Computed values

Task: estimate the HSE06 result for triclinic C19H15ClN2O [P-1].
Answer: calculated minimum vertical gap between the valence and conduction bands 3.02 eV and calculated band-gap energy (incl. SOC) 3.02 eV

Q: What does HSE06 give for monoclinic lithium technetium oxide Li2TcO3 [C2/c]?
A: The calculated minimum vertical gap between the valence and conduction bands is 3.14 eV.

Task: estimate the HSE06 result for orthorhombic rubidium gold thorium selenide RbAuThSe3 [Cmcm].
Answer: calculated minimum vertical gap between the valence and conduction bands 2.47 eV, calculated band-gap energy (incl. SOC) 2.40 eV and calculated Eg^dir (with SOC) 2.40 eV

Task: estimate the HSE06 result for orthorhombic chromium nitride CrN [Cmcm].
Answer: calculated minimum vertical gap between the valence and conduction bands 2.46 eV

Q: What does HSE06 give for monoclinic thallium thulium bismuth selenide Tl3Tm2BiSe6 [C2/m] (remark: 4f levels left out)?
A: The calculated minimum vertical gap between the valence and conduction bands is 1.95 eV.

Q: What does HSE06 give for tetragonal TbPS4 [I4_1/acd] (remark: 4f levels left out)?
A: The calculated minimum vertical gap between the valence and conduction bands is 3.24 eV.

Q: What does HSE06 give for orthorhombic cesium lutetium cadmium telluride CsLuCdTe3 [Cmcm]?
A: The calculated minimum vertical gap between the valence and conduction bands is 2.26 eV, the calculated band-gap energy (incl. SOC) is 1.90 eV and the calculated Eg^dir (with SOC) is 1.98 eV.

Task: estimate the HSE06 result for C6H4BrCu2N5 [Cc].
Answer: calculated minimum vertical gap between the valence and conduction bands 2.55 eV and calculated band-gap energy (incl. SOC) 2.39 eV

Q: What does HSE06 give for rhombohedral gadolinium scandium oxide Gd3ScO6 [R-3]?
A: The calculated minimum vertical gap between the valence and conduction bands is 5.94 eV.

Experiment gives CuIn0.5Ga0.5Te2 (alloy, I-42d) a band gap of 1.27 eV (film, optical absorption).
Q: What does HSE06 give for tetragonal ordered CuIn0.5Ga0.5Te2 [I-4]?
A: The calculated minimum vertical gap between the valence and conduction bands is 1.22 eV, the calculated band-gap energy (incl. SOC) is 0.96 eV and the calculated Eg^dir (with SOC) is 0.96 eV.

Q: What does r2SCAN+rVV10 give for PbN2S2 [P212121]?
A: The calculated minimum vertical gap between the valence and conduction bands is 1.26 eV and the calculated band-gap energy (incl. SOC) is 1.15 eV.

Q: What does r2SCAN+rVV10 give for monoclinic Cs6HI3Cl2 [C2/m]?
A: The calculated minimum vertical gap between the valence and conduction bands is 3.69 eV and the calculated band-gap energy (incl. SOC) is 3.64 eV.

Task: estimate the HSE06 result for orthorhombic lithium scandium titanium oxide LiScTiO4 [Imma].
Answer: calculated minimum vertical gap between the valence and conduction bands 4.17 eV and calculated band-gap energy (incl. SOC) 4.17 eV

Task: estimate the HSE06 result for BaLaMgTaO6 [F-43m].
Answer: calculated minimum vertical gap between the valence and conduction bands 5.10 eV, calculated band-gap energy (incl. SOC) 5.06 eV and calculated Eg^dir (with SOC) 5.06 eV

Q: What does HSE06 give for triclinic La2Te5O13 [P-1]?
A: The calculated minimum vertical gap between the valence and conduction bands is 4.38 eV, the calculated band-gap energy (incl. SOC) is 4.30 eV and the calculated Eg^dir (with SOC) is 4.33 eV.

Q: What does HSE06 give for monoclinic GeAsP [P2_1]?
A: The calculated minimum vertical gap between the valence and conduction bands is 1.92 eV and the calculated band-gap energy (incl. SOC) is 1.42 eV.

Task: estimate the r2SCAN result for tetragonal radium silver fluoride RaAgF4 [I4/mcm].
Answer: calculated minimum vertical gap between the valence and conduction bands 1.41 eV and calculated band-gap energy (incl. SOC) 1.23 eV

Task: estimate the HSE06 result for trigonal BaYIO6 [P312].
Answer: calculated minimum vertical gap between the valence and conduction bands 4.17 eV, calculated band-gap energy (incl. SOC) 4.17 eV and calculated Eg^dir (with SOC) 4.17 eV

Q: What does HSE06 give for orthorhombic Cs3Pb2I3Br4 [Immm]?
A: The calculated minimum vertical gap between the valence and conduction bands is 2.38 eV, the calculated band-gap energy (incl. SOC) is 1.43 eV and the calculated Eg^dir (with SOC) is 1.43 eV.

Q: What does HSE06 give for monoclinic barium vanadium oxide Ba8V7O22 [C2/m]?
A: The calculated minimum vertical gap between the valence and conduction bands is 2.18 eV.

Task: estimate the HSE06 result for hexagonal yttrium nickel oxide YNiO3 [P6_3cm].
Answer: calculated minimum vertical gap between the valence and conduction bands 0.46 eV

Task: estimate the HSE06 result for monoclinic C7H6MnN4O2 [P2_1/c].
Answer: calculated minimum vertical gap between the valence and conduction bands 3.60 eV

Task: estimate the GW (G0W0@r2SCAN) result for SeS [C2].
Answer: calculated minimum vertical gap between the valence and conduction bands 2.78 eV, quasiparticle renormalization factor Z at the VBM 0.74, Z factor at the conduction band edge 0.75, calculated band-gap energy (incl. SOC) 2.64 eV and calculated Eg^dir (with SOC) 2.73 eV

Task: estimate the HSE06 result for monoclinic cesium scandium vanadium sulfide CsScV2S7 [C2].
Answer: calculated minimum vertical gap between the valence and conduction bands 2.29 eV and calculated band-gap energy (incl. SOC) 2.15 eV

Q: What does r2SCAN give for tetragonal RaCuSF [P4/nmm]?
A: The calculated minimum vertical gap between the valence and conduction bands is 1.81 eV and the calculated band-gap energy (incl. SOC) is 1.81 eV.

Q: What does HSE06 give for rhombohedral zinc hafnium nitride ZnHfN2 [R-3m]?
A: The calculated minimum vertical gap between the valence and conduction bands is 3.22 eV, the calculated band-gap energy (incl. SOC) is 2.18 eV and the calculated Eg^dir (with SOC) is 3.20 eV.

Task: estimate the HSE06 result for Li3V2(HPO4)2(PO4)2 [P1].
Answer: calculated minimum vertical gap between the valence and conduction bands 1.76 eV

Task: estimate the HSE06 result for triclinic C10H14MnN8O2 [P-1].
Answer: calculated minimum vertical gap between the valence and conduction bands 5.23 eV

Q: What does r2SCAN+rVV10 give for C32H28N6NiO4 [P-1]?
A: The calculated minimum vertical gap between the valence and conduction bands is 2.46 eV.

Q: What does HSE06 give for Sr2AgNpO6 [C2/m]?
A: The calculated minimum vertical gap between the valence and conduction bands is 2.05 eV.

Q: What does HSE06 give for triclinic Dy2Zn(SO4)2(TeO3)2 [P-1] (remark: 4f levels left out)?
A: The calculated minimum vertical gap between the valence and conduction bands is 5.96 eV, the calculated band-gap energy (incl. SOC) is 5.79 eV and the calculated Eg^dir (with SOC) is 5.91 eV.

Q: What does HSE06 give for FrAgUSe3 [Cmcm]?
A: The calculated minimum vertical gap between the valence and conduction bands is 2.21 eV.